When ordered In₀.₂₅Ga₀.₇₅N [P4̄3m, no. 215] is calculated with HSE06, the computed band gap is 2.2 eV. When In0.25Ga0.75N (alloy, P63mc) is measured, the band gap is 2.55 eV (film, 105 nm, 295 K, optical transmission).

When a sheet of ZrPtP2F2 [Pm] (1 layer) is calculated with LDA (remark: doubtful: it includes the strain energy of another functional's geometry), the ΔHf is -1.7 eV atom⁻¹.

When VB₂ [Cmmm, no. 65] is calculated with PBEsol, the DOS near EF (about ±0.4 eV) is 0.383 states/eV per atom, the Drude ħω_p (rms average over x, y and z) is 6.177 eV and the ρ0λ averaged over transport directions is 7.120 10⁻¹⁶ Ω m².

When the (110) surface of BN [F-43m] (9.0 Å film) is calculated with HSE03, the computed min. direct gap is 3.902 eV. Experiment gives BN (hexagonal layered, P63/mmc) a smallest direct gap of 6.36 eV (film, 300 K, photocurrent excitation spectroscopy).

We ran WC on the (11-20) surface of hexagonal La2O2S [P-3m1] (8.0 Å film) and found that its VBM depth below vacuum is 3.9 eV.

We ran PBE on Sc₃Y₂N₅ [C2/m, no. 12] and found that its cell parameter a is 10.97 Å, its b is 3.316 Å, its length of lattice vector c is 8.131 Å, its ρ_calc is 4.941 g cm⁻³, its mean distance to the closest neighbouring atom is 2.265 Å and its cell angle beta (conventional cell) is 119.6 °.

When the GeSi₂(100) surface [Imm2, no. 44] (7.8 Å film, hydrogen-capped) is calculated with r2SCAN, the VBM depth below vacuum is 4.8 eV.

We ran PBEsol on the WSiC₂(112̄0) surface [P3m1, no. 156] (6.2 Å film) and found that its DOS near EF (about ±0.2 eV) is 0.285 states/eV per atom.